CuPdNiGa (space group F-43m), pressure: 10 GPa
functional: LDA
volume: 11.6 Å³/atom

4H-Ge
functional: PW91
volume: 24.1 Å³/atom
experimental value: Ge (Fd-3m): volume 22.63 Å³/atom (298 K, diffraction)

ordered W0.5Mo0.5Se2 (space group Pmma)
functional: rev-vdW-DF2
volume: 20.6 Å³/atom

body-centered cubic Nb
functional: CHGNet 0.3.0 (machine-learned potential)
volume: 18.5 Å³/atom
experimental value: volume 18.07 Å³/atom (diffraction)